First-principles data

At the HSE06, with r²SCAN's spin-orbit correction level, monoclinic PbSn6GeS8 (Pm) shows a calculated bandgap of the PV cell absorber of 1.13 eV.
At the HSE06, with r²SCAN's spin-orbit correction level, rhombohedral Sn8SeS7 (R3) (light: lamp, lifetime: 1, gap: HSE06, bands: semilocal) shows a calculated bandgap of the PV cell absorber of 1.45 eV.
At the HSE06, with r²SCAN's spin-orbit correction level, tetragonal LiBa3Sc2InAs2O5 (I-4m2) (light: sun, lifetime: 1, gap: HSE06, bands: semilocal) shows a calculated bandgap of the PV cell absorber of 1.77 eV.
According to HSE06, with a shift set by hand, K2CuP (Cmcm) (light: 638, lifetime: 1, gap: HSE06, bands: semilocal, shift: -0.2) (remark: with an input set by hand) has a calculated bandgap of the PV cell absorber of 1.71 eV.
According to HSE06, with r²SCAN's spin-orbit correction, tetragonal Ba4P2S (I-42d) (light: lamp, lifetime: 1, gap: HSE06, bands: semilocal) has a calculated bandgap of the PV cell absorber of 1.89 eV.
At the G0W0@r²SCAN, with r²SCAN's spin-orbit correction level, monoclinic OsSbSe (P2_1/c) (light: sun, lifetime: 1, gap: G0W0, bands: semilocal) shows a calculated bandgap of the PV cell absorber of 1.36 eV.
According to HSE06, with r²SCAN's spin-orbit correction, orthorhombic LiCdGaTe3 (C222_1) (light: lamp, lifetime: 1, gap: HSE06, bands: semilocal) has a calculated bandgap of the PV cell absorber of 1.84 eV.
At the HSE06, with r²SCAN's spin-orbit correction and a shift set by hand level, tetragonal HgZnS2 (I-42d) (light: 638, lifetime: 1, gap: HSE06, bands: semilocal, shift: 0.12) (remark: with an input set by hand) shows a calculated bandgap of the PV cell absorber of 1.77 eV.
According to HSE06, with r²SCAN's spin-orbit correction, HgZn2In4Se9 (P1) has a calculated bandgap of the PV cell absorber of 1.55 eV.
According to HSE06, with r²SCAN's spin-orbit correction and a shift set by hand, beta-PbO (Pbcm) (light: 405, lifetime: 1, gap: HSE06, bands: semilocal, shift: -0.25) (remark: with an input set by hand) has a calculated bandgap of the PV cell absorber of 2.59 eV. Measurements on it find a band gap of 2.7 eV (orthorhombic, indirect).
According to HSE06, with r²SCAN's spin-orbit correction and a shift set by hand, tetragonal CdZnSe2 (P-4m2) (light: lamp, lifetime: 1, gap: HSE06, bands: semilocal, shift: 0.09) (remark: with an input set by hand) has a calculated bandgap of the PV cell absorber of 1.77 eV. Experiment gives CdZnSe2 (alloy, F-43m) a band gap of 2.1 eV (experimental value quoted from Adachi's 2009 compilation).
According to HSE06, with r²SCAN's spin-orbit correction, tetragonal Cd2Al4SnGeAs8 (P-42m) (light: sun, lifetime: 1, gap: HSE06, bands: semilocal) has a calculated bandgap of the PV cell absorber of 1.45 eV.
According to HSE06, with r²SCAN's spin-orbit correction, orthorhombic CdAlSbSe (Pca2_1) has a calculated bandgap of the PV cell absorber of 1.55 eV.
According to HSE06, with r²SCAN's spin-orbit correction, orthorhombic TlPb2BiO4 (Cmm2) has a calculated bandgap of the PV cell absorber of 1.77 eV.
At the HSE06, with r²SCAN's spin-orbit correction level, tetragonal AgZn2InSe4 (I-42m) shows a calculated bandgap of the PV cell absorber of 1.44 eV.
According to HSE06, with r²SCAN's spin-orbit correction, monoclinic Rb4PtC2I2 (C2/m) (light: sun, lifetime: 1, gap: HSE06, bands: semilocal) has a calculated bandgap of the PV cell absorber of 1.49 eV.